Sr3In11 (Immm): calculated and measured properties

Volume. Calculations give 28.45 Å³/atom with r²SCAN and 27.86 Å³/atom with r2SCAN+rVV10. Measurements give 28.10 Å³/atom (170 K, diffraction).